Task: estimate the HSE06 hybrid DFT result for LiCuMgSiO₄ (space group C222₁).
Answer: volume per atom 11.1 Å³/atom

Task: estimate the r2SCAN meta-GGA result for BaLaSiO₃N (space group P2₁2₁2₁).
Answer: volume per atom 14.8 Å³/atom

Q: What does SCAN give for Pb2Rh2O7 (space group Fd-3m)?
A: The volume per atom is 11.9 Å³/atom.

Q: What does r2SCAN meta-GGA give for NaBaZrSbO6 (space group R-3)?
A: The volume per atom is 13.4 Å³/atom.

Q: What does r2SCAN+rVV10 give for indium(III) selenide (space group P31m)?
A: The volume per atom is 27.7 Å³/atom.
When In2Se3 (R-3m) is measured, the volume is 27.85 Å³/atom (diffraction).

Q: What does r2SCAN meta-GGA give for Ni₈Cu₃Ga₄Sn₂Ge₂ (space group Pm)?
A: The volume per atom is 13.8 Å³/atom.

Q: What does r2SCAN+D4 give for Ge3AsTe4 (space group R-3m)?
A: The volume per atom is 28.3 Å³/atom.

Q: What does r2SCAN meta-GGA give for Ti3Cr3O (space group Fd-3m)?
A: The volume per atom is 12.4 Å³/atom.